DFT results

Crystal, Space group, Case, Theory, Remark, Result, expt.
Ti3NbW2Al2, I4mm, -, PET-OMAD-S (machine-learned potential), -, mean atomic volume 16.0 Å^3/atom, -
Zn5S3SeTe, R3m, -, Stillinger-Weber (force field), without LO-TO splitting, maximum zone-center phonon frequency (no LO-TO splitting) 450 cm⁻¹, -
dolomite-type SrMgC2O6, -, (0001) in-plane biaxial strain of -1%, HISS+SOC, -, calculated direct band gap 8.352 eV, -
SrInGe, C2/m, -, r2SCAN, -, mean atomic volume 27.2 Å^3/atom, -
MoHf2S6, R-3, -, LDA (VWN), -, net magnetization 0.18 μB/atom, -
L12 VPt3, -, uniaxial strain ε = -1% along [111], r2SCAN, doubtful, net magnetization 0.33 μB/atom, "unstrained VPt3 (Pm-3m): saturation moment per atom = 0.025 μB (4.2 K, high-field magnetization to 150 kOe)"
Ag3ZrF7, Cm, -, r2SCAN, doubtful, reciprocal of the direction-averaged inverse hole effective mass 7.551 m_0, -
TaRh, Cmcm, -, HSE06, -, lowest optical-branch frequency at the BZ center (negative for an imaginary mode) 103.0 cm⁻¹, -